{"compound": "zinc-blende HfN", "method": "WC", "density of states within about 0.2 eV of the Fermi level [states/eV per atom]": 0.316}
{"compound": "antiperovskite SnSr3O", "method": "r²SCAN", "longitudinal speed of sound in a polycrystal [km/s]": 4.597, "transverse speed of sound in a polycrystal [km/s]": 2.874, "elastic Debye temperature [K]": 312.8}
{"compound": "TiW2ZrSi4", "space_group": "Pmm2, #25", "method": "r²SCAN", "lattice constant a [Å]": 3.216, "lattice constant b [Å]": 7.789, "lattice constant c [Å]": 4.982, "density [g/cm³]": 8.238, "mean distance to the nearest neighbour [Å]": 2.577, "shortest distance from Si to its first shell of neighbours [Å]": 2.545}
{"compound": "PtZrSn2S4Se4", "system": "2D form", "method": "LAK", "electron affinity [eV]": 5.29}
{"compound": "ZnCdSe2", "space_group": "P3m1, #156", "method": "r²SCAN", "theoretical band gap [eV]": 1.23, "experiment": "ZnCdSe2 (alloy, F-43m): band gap 2.1 eV (experimental value quoted from Adachi's 2009 compilation)"}
{"compound": "SbB7N8", "space_group": "Imm2, #44", "method": "LDA", "remark": "doubtful: it includes the strain energy of another functional's geometry", "energy of formation [eV/atom]": -0.54}
{"compound": "FeCo", "space_group": "Pm-3m, #221", "method": "GGA-PBEsol", "elastic constant C12 [GPa]": 179.1, "elastic constant C44 [GPa]": 144.3, "largest spin moment on one atom [μB]": 2.683, "Poisson's ratio (Hill average)": 0.302, "longitudinal speed of sound in a polycrystal [km/s]": 6.330, "transverse speed of sound in a polycrystal [km/s]": 3.374, "experiment": "ordered moment 3 μB (CuZn type, for Fe, ordered state)"}
{"compound": "SnSi7", "space_group": "Pm, #6", "system": "+0.75% biaxial strain in the (100) plane", "method": "PET-OMat-S (machine-learned potential)", "energy relative to the unstrained cell [meV/atom]": 1.407, "mean in-plane stress, positive in tension [GPa]": 1.353}
{"compound": "ScSbTe3", "system": "2D form", "method": "GGA-PBE", "electron affinity [eV]": 4.80}
{"compound": "HfSi", "space_group": "Cmcm", "method": "LDA", "density of states within about 0.4 eV of the Fermi level [states/eV per atom]": 0.370}
{"compound": "AgAuPt2", "space_group": "P2/m, #10", "system": "-0.75% biaxial strain in the (001) plane", "method": "EAM (force field)", "energy relative to the unstrained cell [meV/atom]": 1.500, "mean in-plane stress, positive in tension [GPa]": -2.076}
{"compound": "MoNb4C2N3", "space_group": "R-3m", "system": "at 5 GPa", "method": "vdW-DF-cx", "volume [Å³/atom]": 10.6}
{"compound": "Al2Ga", "space_group": "P-3m1, #164", "system": "+2.4% biaxial strain in the (0001) plane", "method": "GGA-PBEsol", "remark": "doubtful: the k-mesh, or the interpolation on it, may be too coarse", "lattice constant c [Å]": 6.863, "density [g/cm³]": 4.018, "mean distance to the nearest neighbour [Å]": 2.836, "shortest distance from Ga to its first shell of neighbours [Å]": 2.856, "longest distance from Ga to its first shell of neighbours [Å]": 2.933, "strain normal to the (0001) plane [%]": -2.469}
{"compound": "AlInZn3O6", "space_group": "R3m, #160", "system": "+2% biaxial strain in the (0001) plane", "method": "PET-OMat-S (machine-learned potential)", "energy relative to the unstrained cell [meV/atom]": 6.861, "mean in-plane stress, positive in tension [GPa]": 4.464}
{"compound": "Ga10MoNb", "space_group": "R-3, #148", "method": "GGA-PBEsol", "volume [Å³/atom]": 15.9}
{"compound": "GaB2N2P", "space_group": "P3m1, #156", "system": "on the lattice of AlB2N2P", "method": "r²SCAN", "hole mass (harmonic mean over directions) [m_e]": 0.356}